LDA predicts that BeZnS₂ (P-4m2) (-2.4% uniaxial deformation along [100]) has a calculated energy gap of 2.58 eV.

revPBE predicts that γ-TiAl (P4/mmm) (+1.5% biaxial strain in the (001) plane) has a cell volume per atom of 16.8 Å³ per atom.

PET-OMat-S (machine-learned potential) gives rock-salt SnP an incompressibility of 66 GPa.

When BN (F-43m) is measured, the volume is 5.91 Å³/atom (diffraction). GFN1-xTB (tight binding) gives cubic BN a cell volume per atom of 5.9 Å³ per atom.